| Crystal | Symmetry | Case | Functional | Remark | Result | measured |
|---|---|---|---|---|---|---|
| Al3B2P5 | R3m | - | r²SCAN | - | lattice constant a 3.607 Å; lattice constant c 45.28 Å; density 2.514 g/cm³; mean distance to the nearest neighbour 2.138 Å | - |
| FrPtH2 | Cmcm | - | r2SCAN+D3(BJ) | - | energy of formation -0.3 eV/atom | - |
| PtS6F2 | C2/m | - | HLE16 | - | mean electron mass 1.27 m_e | - |
| AlGa4N4As | Imm2 | - | r2SCAN+SOC | - | energy of formation -0.6 eV/atom | - |
| BiCoSe | Pmn21 | on the lattice of CoBiTe | r2SCAN+rVV10 | - | density of states within about 0.2 eV of the Fermi level 0.353 states/eV per atom | - |
| BaAu | R-3m | - | r²SCAN | - | resistivity from phonons at 300 K (in the basal plane) 31.59 μΩ cm; resistivity from phonons at 300 K (along c) 32.56 μΩ cm; electron-phonon coupling constant λ 0.187; electrons' mean free path at 300 K 11.34 nm | - |
| Ag3PS4 | Pmn21 | +1% biaxial strain in the (001) plane | GGA-PBEsol | - | computed band gap 1.0 eV | unstrained Ag3PS4 (Pmn21): optical gap 2.43 eV (at room temperature, by diffuse reflectance) |
| Pt3Ba2 | R-3m | - | GGA-PBEsol | - | energy of formation -0.6 eV/atom | - |
| theta-alumina | C2/m | - | rev-vdW-DF2 | - | volume 10 Å³/atom | volume 9.37 Å³/atom (diffraction) |
| CdZnHgSe3 | Cc | -1% uniaxial strain along [010] | Stillinger-Weber (force field) | - | energy relative to the unstrained cell 0.531 meV/atom; uniaxial stress, positive in tension -0.653 GPa | - |
| Pt2Ta | Cmcm | - | r²SCAN | without LO-TO splitting | top optical phonon 181 cm-1 | - |
| ZrGe2S5Te | Cm | - | LDA | - | volume 21 Å³/atom | - |
| PbPdBr6 | R-3m | - | r²SCAN | doubtful | mean electron mass 0.23 m_e | - |
| Mo3Ni2 | C2/m | - | HSE | - | lowest optical phonon at the zone centre (negative if imaginary) 124.1 cm⁻¹ | - |
| Au2CuSn | R3m | -1.5% biaxial strain in the (10-10) plane, other dimensions held | SG4 | - | density of states within about 0.2 eV of the Fermi level 0.343 states/eV per atom; mean Fermi velocity 9.727 10⁵ m/s; energy relative to the unstrained cell 6.939 meV/atom; mean in-plane stress, positive in tension -3.782 GPa | - |
| PdY3Ba | Pm-3m | - | AM05 | - | lowest optical phonon at the zone centre (negative if imaginary) 25.28 cm⁻¹ | - |
| tetragonal lanthanum vanadate | I41/amd | - | HSE | - | computed band gap 4.5 eV | LaVO4 (P21/c): optical gap 3.4 eV (roughly, from a Tauc plot that assumes an indirect gap, at room temperature, by diffuse reflectance, on a polycrystal) |
| zinc-blende strontium oxide | - | - | HSE | - | volume 22 Å³/atom | SrO (Fm-3m): volume 17.01 Å³/atom (diffraction) |
| Mo5Ti | Cmmm | on the lattice of VMo5 | r²SCAN | without LO-TO splitting | top optical phonon 298 cm-1 | - |
| HfZn2 | P-3m1 | - | r2SCAN+SOC | - | density of states within about 0.2 eV of the Fermi level 0.354 states/eV per atom | - |
| Sn2Si2Ge3C | Cmm2 | - | GGA-PBEsol | doubtful: two programs disagree under PBEsol | energy of mixing from Sn2Si5C and Sn2Ge5C in the Cmm2 structure -31.94 meV/atom | - |
| SnCuInS3 | P21/m | - | GGA-PBEsol | - | mean distance from the In site to its 6 nearest neighbours 2.661 Å | - |
| Cu2CdSiS4 | Pmn21 | at 7.5 GPa | r²SCAN | - | computed smallest direct gap 1.776 eV | Cu2CdSiS4 (orthorhombic, Pmn21) at ambient pressure: band gap 2.45 eV |
| Ta3NaCs2O9 | P-3m1 | - | MACE-MPA-0+D3(BJ) (machine-learned potential) | - | elastic constant C44 118.3 GPa; Poisson's ratio (Hill average) 0.241; longitudinal speed of sound in a polycrystal 6.405 km/s; transverse speed of sound in a polycrystal 3.740 km/s; elastic Debye temperature 518.3 K | - |
| A15 V3Pt | Pm-3n | - | r²SCAN | - | lattice constant a 4.783 Å; density 10.56 g/cm³; mean distance to the nearest neighbour 2.462 Å | a = 4.814 Å (diffraction) |
| ScLuB2O6 | R-3 | +1% uniaxial strain along [0001], other dimensions held | GGA-PBEsol | - | energy relative to the unstrained cell 0.610 meV/atom; uniaxial stress, positive in tension 1.844 GPa | - |
| cubic copper nitride | - | +1.5% biaxial strain in the (001) plane | HSE | - | computed band gap 1.0 eV | unstrained Cu3N (anti-ReO3, Pm-3m): optical gap 1.92 eV (UV-vis absorption) |
| Au2Se | P-3m1 | - | GGA-PBEsol | - | computed band gap 0.0 eV | - |
| WO3 (tungsten trioxide) | P-421m | -1.5% biaxial strain in the (001) plane | SCAN+rVV10 | - | energy relative to the unstrained cell 5.777 meV/atom; mean in-plane stress, positive in tension -3.768 GPa | - |
| NbO-type tungsten mononitride | - | -1% biaxial strain in the (001) plane | rev-vdW-DF2 | - | density of states within about 0.2 eV of the Fermi level 0.278 states/eV per atom; energy relative to the unstrained cell 6.671 meV/atom; mean in-plane stress, positive in tension -9.598 GPa | - |
| Zr2AgAl | Pmmm | - | GGA-PBEsol | - | density of states within about 0.2 eV of the Fermi level 0.896 states/eV per atom; mean Fermi velocity 3.881 10⁵ m/s; shear modulus (Hill average) 43.91 GPa; Young's modulus (Hill average) 116.7 GPa; resistivity times mean free path, ρλ (mean over directions) 9.180 10⁻¹⁶ Ω m²; Poisson's ratio (Hill average) 0.329 | - |
| Zn2Hg5S7 | I-4m2 | - | PET-OMat-S (machine-learned potential) | - | lowest optical phonon at the zone centre (negative if imaginary) 21.48 cm⁻¹; mean lattice thermal conductivity at 300 K 1.256 W/(m K); lattice thermal conductivity across the c axis at 300 K 1.483 W/(m K); mean lattice thermal conductivity at 300 K with a single isotope of each element 1.265 W/(m K) | - |